{"compound": "hcp Y", "space_group": "P63/mmc", "system": "(11-20) surface", "method": "r²SCAN", "E_vac − E_F [eV]": 3.01, "expt.": "Y (P63/mmc): work function 3.1 eV (photoelectric measurement)"}